With WC, we obtain for Ga4As3Bi [P-43m] an average volume per atom of 25 Å3/atom. Calculations on SeO3 [Cmcm] (4 GPa) with rev-vdW-DF2 yield a me* of 0.50 m_0. With HSE06, we obtain for MgMnO3 [Cmcm] (on the lattice of MgVO3) a largest local magnetic moment (spin contribution) of 2.735 μ_B. Experiment gives unstrained MgMnO3 (R-3) an ordered moment of 2.527 μB (for Mn, 3 K, powder neutron diffraction). With MACE-MPA-0 (machine-learned potential), we obtain for FeNiZn4Cd2 [P4/mmm] an incompressibility of 97 GPa. Calculations on Ge2H12Ga2N2 [P21/c] with HISS yield a theoretical energy band gap of 5.1 eV. Calculations on YLuCr2O8 [I-4m2] (spin-restricted) with WC (remark: doubtful: it includes the strain energy of another functional's geometry) yield a total energy with respect to the ferromagnetically initialized calculation of 176.2 meV per Cr atom. With PET-OMat-S (machine-learned potential), we obtain for CsVCl3 [P63/mmc] ((0001) plane strained biaxially by +0.5%) a strain energy per atom of 0.123 meV per atom and a mean in-plane normal stress in the tension-positive convention of 0.134 GPa. Calculations on Si2PN3 [P21] with PBEsol yield a hole conductivity effective mass (directional harmonic mean) of 0.756 m_0 and a median ħω of optical transitions of 5.890 eV.